| crystal | symmetry | case | experiment | theory | remark | result |
|---|---|---|---|---|---|---|
| GaSc$_{4}$YN$_{6}$ | Pmmm | - | - | LAK | doubtful | mean electron effective mass 0.34 m_e |
| Al$_{3}$GaInP$_{5}$ | Imm2 | - | - | PBEsol | - | volume 21.3 Å³/atom |
| HgMg$_{4}$Se$_{2}$Te$_{3}$ | Imm2 | - | - | HSEsol | - | mean electron effective mass 0.16 m_e |
| Ga$_{2}$ZnSe$_{4}$ | P$\bar{4}$2m | - | - | HSE06 | - | formation energy -0.77 eV/atom |
| InAl$_{2}$Co$_{3}$Ir$_{3}$Sc$_{3}$ | Imm2 | - | - | HSE12s | - | calculated band gap 0.00 eV |
| Ir$_{4}$LuLaB$_{4}$N$_{2}$ | Cmmm | - | - | HSE06 | doubtful: the cell and its end members may not have kept one structure | energy of mixing from LaIr2B2N and LuIr2B2N in the I4/mmm structure 6.492 meV/atom |
| C$_{5}$Si$_{3}$ | Amm2 | - | - | LDA | - | density of states within about 0.2 eV of the Fermi level 0.086 states/eV per atom |
| Zn$_{5}$S$_{2}$Se$_{3}$ | Imm2 | +1.2% uniaxial strain along [010] | ZnS0.4Se0.6 (alloy, F-43m): band gap 2.83 eV (film, optical transmittance) | r²SCAN+D3(BJ)-ATM+SOC | - | calculated band gap 1.99 eV |
| CdZnSnSe4 | I-4 | +2% biaxial strain in the (001) plane | - | r2SCAN | - | lowest optical phonon at the zone centre (negative if imaginary) 58.75 cm⁻¹ |
| PdHfGeSi | Pmn2$_{1}$ | - | - | r2SCAN | - | density of states within about 0.2 eV of the Fermi level 0.356 states/eV per atom |
| A-Gd$_{2}$O$_{3}$ | - | +1.12% shear strain between [1-100] and [0001] | - | MACE-MPA-0 (machine-learned potential) | - | lowest optical phonon at the zone centre (negative if imaginary) 90.85 cm⁻¹ |
| PdK$_{2}$Se$_{2}$ | Cmc2$_{1}$ | - | - | PBEsol | - | formation energy -0.88 eV/atom |
| BaSbO$_{3}$ | R3 | - | - | PBEsol | - | volume 16.9 Å³/atom |
| Al$_{2}$GaP$_{2}$As | I$\bar{4}$m2 | +1.5% uniaxial strain along [110] | - | r2SCAN | - | energy relative to the unstrained cell 1.373 meV/atom; uniaxial stress, positive in tension 1.438 GPa |
| Pt$_{3}$La | Pm$\bar{3}$m | on the lattice of LaSn3 | - | HSE06 | doubtful | mean Fermi velocity 6.621 10⁵ m/s |
| NiYP$_{2}$ | I$\bar{4}$m2 | - | - | HSE06 | - | calculated band gap 0.00 eV |
| InY$_{2}$Mg | Immm | - | - | HSE06 | - | volume 26.5 Å³/atom |
| CdMgTe$_{2}$ | Pm | - | - | r2SCAN | - | mean electronic relative permittivity 5.809; long-wavelength refractive index (mean over directions) 2.410 |
| NaRbK2OI2 | I4mm | - | - | PBEsol | - | mean electron effective mass 0.33 m_e |
| BeS | P$\bar{3}$m1 | -2% biaxial strain in the (0001) plane | - | GLLB-SC | - | calculated smallest direct gap 6.817 eV |
| Cd$_{2}$ZnPd$_{3}$Mg$_{3}$Ba$_{3}$ | Cm | - | - | HSE12s | - | volume 28.4 Å³/atom |
| Ba2CuZnGa2 | P-6m2 | - | - | PBEsol | - | formation energy -0.24 eV/atom |
| Ni$_{4}$Li$_{2}$AsP$_{3}$ | Amm2 | - | - | PBEsol | - | longitudinal speed of sound in a polycrystal 5.718 km/s; transverse speed of sound in a polycrystal 2.634 km/s; elastic Debye temperature 373.9 K |
| HfTiNi6 | Cmmm | - | - | vdW-DF | - | density of states within about 0.2 eV of the Fermi level 0.830 states/eV per atom |
| GaPdPt$_{2}$ | Fmmm | - | - | vdW-DF3-opt1 | - | calculated band gap 0.00 eV |
| KGaTe2 | I-42d | - | - | r²SCAN+SOC | - | calculated smallest direct gap 1.694 eV |
| MoTa$_{2}$Ti | F$\bar{4}$3m | - | - | HSE06 | without LO-TO splitting | highest zone-center phonon frequency 217 cm-1 |
| B3 BeTe | - | - | smallest direct gap 4.1 eV (zinc blende, 300 K, optical reflection) | WC | - | calculated smallest direct gap 3.508 eV |
| Heusler AlCu$_{2}$Ti | - | +0.8% biaxial strain in the (001) plane | unstrained AlCu2Ti (Fm-3m): volume 13.66 Å³/atom (diffraction) | HSE06 | - | volume 13.6 Å³/atom |
| B1 PbS | - | +0.5% uniaxial strain along [110] | - | r2SCAN | - | lowest optical phonon at the zone centre (negative if imaginary) 32.18 cm⁻¹ |
| PbMnY | P6$_{3}$/mmc | on the lattice of ScMnPb | - | MACE-MPA-0 (machine-learned potential) | without LO-TO splitting | highest zone-center phonon frequency 193 cm-1 |
| SnHgAg$_{2}$Se$_{4}$ | I$\bar{4}$2m | - | - | HSE06 | - | formation energy -0.34 eV/atom |